Simulation summary

Al₃PtNi [P3m1] / SevenNet-l3i5 (machine-learned potential) / modulus of rigidity (Hill average) 48.91 GPa / VRH-averaged elastic modulus E 132.6 GPa / elastic constant C11 215.9 GPa / elastic constant C12 124.1 GPa / elastic constant C13 107.2 GPa / elastic constant C33 267.1 GPa
NiSe [Fm-3m] / PET-OMAD-S (machine-learned potential) / modulus of rigidity (Hill average) 35.27 GPa / VRH-averaged elastic modulus E 96.98 GPa / elastic constant C11 258.5 GPa / elastic constant C12 64.31 GPa / elastic constant C44 15.02 GPa / Hill-averaged Poisson ratio 0.375
InB₆Sb₇ [R3m] / PET-OMat-S (machine-learned potential) / modulus of rigidity (Hill average) 18.35 GPa / VRH-averaged elastic modulus E 50.30 GPa / elastic constant C11 164.8 GPa / elastic constant C12 39.84 GPa / elastic constant C13 30.11 GPa / elastic constant C33 84.17 GPa
Ge2SSe [R-3m] / r²SCAN+rVV10 / modulus of rigidity (Hill average) 52.10 GPa / VRH-averaged elastic modulus E 124.5 GPa / elastic constant C11 133.0 GPa / elastic constant C12 27.38 GPa / elastic constant C13 43.87 GPa / elastic constant C33 114.9 GPa
V₂HfO₆ [P-3m1] / MACE-MPA-0 (machine-learned potential) / modulus of rigidity (Hill average) 77.54 GPa / VRH-averaged elastic modulus E 210.3 GPa / elastic constant C11 344.5 GPa / elastic constant C12 171.4 GPa / elastic constant C13 209.1 GPa / elastic constant C33 324.3 GPa
rock-salt ZrB [Fm-3m] / PET-OMat-S (machine-learned potential) / modulus of rigidity (Hill average) 54.50 GPa / VRH-averaged elastic modulus E 146.9 GPa / elastic constant C11 345.7 GPa / elastic constant C12 68.63 GPa / elastic constant C44 25.72 GPa / Hill-averaged Poisson ratio 0.348
4H-SiC, started as P63mc / GFN1-xTB (tight binding) / modulus of rigidity (Hill average) 135.0 GPa / VRH-averaged elastic modulus E 331.7 GPa / elastic constant C11 398.6 GPa / elastic constant C12 124.5 GPa / elastic constant C13 83.33 GPa [experimental value: Young's modulus = 440 GPa (mixed 4H and 6H, ceramic, 1 wt% C added, 0.22 wt% O in powder, mainly 6H), C11 = 502 GPa (hexagonal (4H, 6H), single crystal, one value given for both 4H and 6H), C12 = 95 GPa (hexagonal (4H, 6H), single crystal, one value given for both 4H and 6H), C13 = 52 GPa (4H, 300 K); SiC (phase not stated): shear modulus = 168 GPa (298 K)]
ordered Sc₀.₆In₀.₄N [R-3m] / MACE-MPA-0+D3(BJ) (machine-learned potential) / modulus of rigidity (Hill average) 118.0 GPa / VRH-averaged elastic modulus E 293.9 GPa / elastic constant C11 391.3 GPa / elastic constant C12 126.2 GPa / elastic constant C13 94.28 GPa / elastic constant C33 326.4 GPa
Ga13Ge2 [R-3m] / PET-OMAD-S (machine-learned potential) / modulus of rigidity (Hill average) 18.29 GPa / VRH-averaged elastic modulus E 48.02 GPa / elastic constant C11 87.97 GPa / elastic constant C12 44.85 GPa / elastic constant C13 21.78 GPa / elastic constant C33 53.47 GPa
diamond cubic Sn / MACE-MPA-0 (machine-learned potential) / modulus of rigidity (Hill average) 10.71 GPa / VRH-averaged elastic modulus E 29.25 GPa / elastic constant C11 48.08 GPa / elastic constant C12 30.24 GPa / elastic constant C44 12.10 GPa / Hill-averaged Poisson ratio 0.365 [experimental value: C11 = 69 GPa (cubic, single crystal), C12 = 29.3 GPa (semiconducting form), C44 = 36.2 GPa (semiconducting form); Sn (I41/amd): shear modulus = 21 GPa (polycrystal, rolled), Young's modulus = 55 GPa (polycrystal, rolled); Sn (tetragonal, I41/amd): Poisson's ratio = 0.33 (298 K)]
Ga₃PAs₂ [P3m1] / PET-OMat-S (machine-learned potential) / modulus of rigidity (Hill average) 40.75 GPa / VRH-averaged elastic modulus E 100.8 GPa / elastic constant C11 124.7 GPa / elastic constant C12 36.68 GPa / elastic constant C13 29.08 GPa / elastic constant C33 134.9 GPa
rock-salt NaF [Fm-3m] / PBE+D3(BJ) / modulus of rigidity (Hill average) 31.11 GPa / VRH-averaged elastic modulus E 77.72 GPa / elastic constant C11 113.3 GPa / elastic constant C12 20.77 GPa / elastic constant C44 23.74 GPa [experimental value: shear modulus = 31 GPa (cubic, polycrystal, 293 K), Young's modulus = 79.01 GPa (single crystal), C11 = 97 GPa, C12 = 25 GPa (rock-salt), C44 = 28.22 GPa]
ordered MgS₀.₂₅Se₀.₂₅Te₀.₅ [P3m1] / MACE-MPA-0 (machine-learned potential) / modulus of rigidity (Hill average) 14.82 GPa / VRH-averaged elastic modulus E 39.97 GPa / elastic constant C11 65.44 GPa / elastic constant C12 35.83 GPa / elastic constant C13 30.59 GPa / elastic constant C33 70.43 GPa
CdCl₂ [I-42d] / MACE-MPA-0 (machine-learned potential) (remark: doubtful: it relaxed to a cell whose proportions differ from the given one's by over 8%) / modulus of rigidity (Hill average) 2.06 GPa / VRH-averaged elastic modulus E 5.44 GPa / elastic constant C11 8.08 GPa / elastic constant C12 1.59 GPa / elastic constant C13 5.07 GPa / elastic constant C33 7.02 GPa
CaCl2-type CaBr₂ [Pnnm] / PET-OMAD-S (machine-learned potential) / modulus of rigidity (Hill average) 10.04 GPa / VRH-averaged elastic modulus E 25.87 GPa / Hill-averaged Poisson ratio 0.288 / longitudinal wave velocity of the polycrystalline aggregate 3.120 km/s / shear sound speed (polycrystalline) 1.703 km/s / ΘD (elastic) 178.2 K
In₃P₂As [P3m1] / MACE-MPA-0 (machine-learned potential) / modulus of rigidity (Hill average) 25.50 GPa / VRH-averaged elastic modulus E 67.40 GPa / elastic constant C11 104.1 GPa / elastic constant C12 46.11 GPa / elastic constant C13 39.04 GPa / elastic constant C33 110.8 GPa